{"formula": "ordered MgGe0.5Si0.5N2", "sg": "Pc", "case": "ε_[100] = +2%, uniaxial", "xc": "LDA", "calculated bandgap [eV]": 3.5}
{"formula": "ZrSe2", "case": "sheet", "xc": "PBEsol", "lowest q = 0 optical phonon frequency ν_opt (minus sign if imaginary) [cm^-1]": 106.2}
{"formula": "AlB2-type titanium diboride", "case": "external pressure of 16 GPa", "xc": "CHGNet 0.3.0 (machine-learned potential)", "remark": "without LO-TO splitting", "highest phonon wavenumber at q = 0 (without LO–TO splitting) [cm^-1]": 646}
{"formula": "WCrS2Se2", "sg": "P3m1", "case": "-2% biaxial strain in the (0001) plane", "xc": "PBE+D3(BJ)", "strain energy Es [meV/atom]": 12.14, "mean biaxial stress (tension positive) [GPa]": -5.455}
{"formula": "BiCoS3", "sg": "P4mm", "case": "+2% uniaxial strain along [001]", "xc": "PET-OMat-S (machine-learned potential)", "remark": "doubtful: it relaxed to a cell whose proportions differ from the given one's by over 8%", "mean atomic volume [Å³ per atom]": 21}
{"formula": "Sr2RuNbO6", "sg": "P4/mmm", "case": "under biaxial strain of -4.5% in the (001) plane, other dimensions fixed", "xc": "PBE", "mean biaxial stress (tension positive) [GPa]": -25.40}
{"formula": "AlBN2", "sg": "P-4m2", "case": "+1% biaxial strain in the (110) plane", "xc": "MACE-MPA-0 (machine-learned potential)", "mean atomic volume [Å³ per atom]": 8}
{"formula": "ordered GaTe0.25Se0.5S0.25", "sg": "P3m1", "xc": "PET-OMat-S+D3(BJ) (machine-learned potential)", "bulk elastic modulus [GPa]": 30}
{"formula": "ordered Mg0.4Zn0.6O", "sg": "R3m", "xc": "PBEsol+D3", "elastic constant C13 [GPa]": 95.31, "elastic constant C33 [GPa]": 218.9, "elastic constant C44 [GPa]": 31.08}
{"formula": "Pt", "sg": "Fm-3m", "xc": "PBE", "mean atomic volume [Å³ per atom]": 16, "experimental value": "volume = 15.09 Å³/atom (diffraction)"}
{"formula": "YMn2Sb2", "sg": "P-3m1", "xc": "PBEsol", "mass density [g/cc]": 6.439, "⟨dNN⟩ [Å]": 2.687, "lattice parameter a [Å]": 4.353, "lattice constant c [Å]": 6.950, "average nearest-neighbor distance at the 6-coordinate Y site [Å]": 3.073}
{"formula": "TaWS4", "sg": "P-6m2", "case": "-1.5% biaxial strain in the (0001) plane", "xc": "r2SCAN+D3(BJ)", "relative change in the (0001) interplanar spacing [%]": 0.426}
{"formula": "ordered Ge0.75Si0.25", "sg": "P-4m2", "case": "under biaxial strain of -3% in the (100) plane, other dimensions fixed", "xc": "LDA", "strain energy Es [meV/atom]": 25.76, "mean biaxial stress (tension positive) [GPa]": -6.907}
{"formula": "WS2 (tungsten disulfide)", "case": "freestanding sheet, uniaxial strain εyy = +1%, y in-plane and ⊥ shortest lattice vector", "xc": "GFN1-xTB (tight binding)", "lowest q = 0 optical phonon frequency ν_opt (minus sign if imaginary) [cm^-1]": 305.3}
{"formula": "CuInTe2 (copper indium telluride)", "sg": "P4/mmm", "xc": "PBE", "mass density [g/cc]": 6.920, "⟨dNN⟩ [Å]": 2.942, "lattice parameter a [Å]": 4.205, "lattice constant c [Å]": 5.883, "d_min(Cu–any atom) [Å]": 2.942, "experimental value": "CuInTe2 (chalcopyrite, I-42d): density = 6.02 g/cm³"}
{"formula": "GaAl2N3", "sg": "P3m1", "case": "P3m1-ordered, unlike-pair fraction 17%", "xc": "r2SCAN", "calculated bandgap [eV]": 3.6, "experimental value": "GaAl2N3 (alloy, P63mc): band gap = 4.87 eV (film, optical transmittance and reflectance)"}